Computed values

| formula | symmetry | case | functional | remark | highest phonon wavenumber at q = 0 (without LO–TO splitting) [cm-1] | experiment |
|---|---|---|---|---|---|---|
| B2 YZn | Pm-3m | - | PBE | without LO-TO splitting | 150 | - |
| monoclinic GePt8Si7 | Pm | - | SevenNet-l3i5 (machine-learned potential) | without LO-TO splitting | 367 | - |
| L12 NbRu3 | - | under biaxial strain of -1.6% in the (001) plane | PBE+D3(BJ) | without LO-TO splitting | 225 | - |
| tetragonal intermetallic Al3In | I4/mmm | under biaxial strain of -1% in the (001) plane | PET-OMat-S (machine-learned potential) | without LO-TO splitting | 233 | - |
| wurtzite AlSb | - | under biaxial strain of -4.5% in the (0001) plane | PBEsol | without LO-TO splitting | 340 | unstrained AlSb (F-43m): highest zone-centre phonon 319 cm⁻¹ (infrared reststrahlen reflectivity) |
| MoSi2C3 | P3m1 | - | PET-MAD-S 1.6 (machine-learned potential) | without LO-TO splitting | 804 | - |
| cubic magnesium aluminum tantalum oxide (Mg2AlTaO6) | Fm-3m | - | AM05 | without LO-TO splitting | 958 | - |
| monoclinic S2Se2SiSn | P2/m | lattice parameters set to SnGeS2Se2 values | PBE+D3(BJ) | without LO-TO splitting | 410 | - |
| SiGe | P63mc | -3% biaxial strain in the (11-20) plane | PBEsol | without LO-TO splitting | 503 | Si0.5Ge0.5 (diamond-type random alloy, Fd-3m): highest zone-centre phonon 490 cm⁻¹ (film, 300 K, Raman scattering) |
| NiCu2Al3 | P-3m1 | - | PBE | without LO-TO splitting | 320 | - |
| tetragonal barium strontium oxide (BaSrO2) | P4/mmm | - | PBE | without LO-TO splitting | 281 | - |
| Fe2RhNi5 | Pmmm | - | SevenNet-0 (machine-learned potential) | without LO-TO splitting | 277 | - |
| gallium antimonide (GaSb) | - | under biaxial strain of -2% in the (001) plane | PBE | without LO-TO splitting | 217 | GaSb (F-43m): highest zone-centre phonon 226 cm⁻¹ (by Raman scattering, on a bulk sample) |
| K2TaBiO6 | P4/mmm | - | PET-MAD-S 1.6 (machine-learned potential) | without LO-TO splitting | 766 | - |
| cubic platinum palladium silicide (PtPdSi) | F-43m | -1.5% strain applied along the [001] axis | PET-MAD-S 1.6 (machine-learned potential) | without LO-TO splitting | 316 | - |
| rhombohedral C4GeSi5 | R3m | - | GFN1-xTB (tight binding) | without LO-TO splitting | 774 | - |